Simulation summary

S<sub>4</sub>Se<sub>4</sub>Sn<sub>3</sub>Ti in #156 was studied in PBE+D3(BJ), where its calculated band gap equals 0.18 eV.
Within HSE06@PBE, AlGa5As6 in P31m is found to have a calculated band gap of 1.36 eV.
ordered Sn<sub>0.5</sub>Si<sub>0.5</sub>C in #156 (-0.75% biaxial strain parallel to (0001)) was studied in GW (G0W0 from PBE), where its calculated band gap equals 2.29 eV.
ordered Ge<sub>0.5</sub>Sn<sub>2.5</sub>N<sub>4</sub> in #216 ([001] axis strained uniaxially by +1.5%) was studied in DFT (PBEsol), where its calculated band gap equals 0.28 eV.
Within HSE06@PBE, As<sub>2</sub>CaCd<sub>2</sub> in #164 is found to have a calculated band gap of 0.78 eV.
Within DFT (r2SCAN), MoSi<sub>6</sub>TaV in #3 (+2.4% biaxial strain parallel to (001)) is found to have a calculated band gap of 0.00 eV.
In<sub>2</sub>P<sub>2</sub>Sr in #194 was studied in HSE06@PBE, where its calculated band gap equals 1.01 eV.
A sheet of WTe2 (+0.8% biaxial strain in its plane) was studied in LAK, where its calculated band gap equals 1.02 eV.
Measurements on W0.5Mo0.5Se2 (monolayer, P63/mmc) find an optical gap of 1.57 eV (monolayer, 300 K, photoluminescence). Within PBE+D3(BJ), ordered W<sub>0.5</sub>Mo<sub>0.5</sub>Se<sub>2</sub> in #187 (+1.2% biaxial strain parallel to (0001)) is found to have a calculated band gap of 0.76 eV.
As<sub>5</sub>O<sub>9</sub>Rb<sub>3</sub> in #157 (using the Cs<sub>3</sub>As<sub>5</sub>O<sub>9</sub> cell parameters) was studied in HSE06@PBE, where its calculated band gap equals 4.19 eV.
NaGe2N3 in Cmc21 was studied in DFT (PBE), where its calculated band gap equals 2.28 eV.
Al<sub>5</sub>CuNiPt<sub>2</sub> in #156 (under 4.5 GPa) was studied in DFT (PBEsol), where its calculated band gap equals 0.00 eV.
Within HSE06@PBE, F<sub>6</sub>PtZn in #148 is found to have a calculated band gap of 4.34 eV.
In the lab, PtS2 (P-3m1) shows a band gap of 0.95 eV (layer-type structure). Within GW (G0W0 from LDA), 1T-PtS<sub>2</sub> is found to have a calculated band gap of 0.79 eV.
half-Heusler LuPtBi in F-43m was studied in hybrid DFT (HSE06), where its calculated band gap equals 0.00 eV.
LaLuO<sub>6</sub>Sc<sub>2</sub> in #164 (+0.5% biaxial strain parallel to (0001)) was studied in hybrid DFT (HSE06), where its calculated band gap equals 4.84 eV.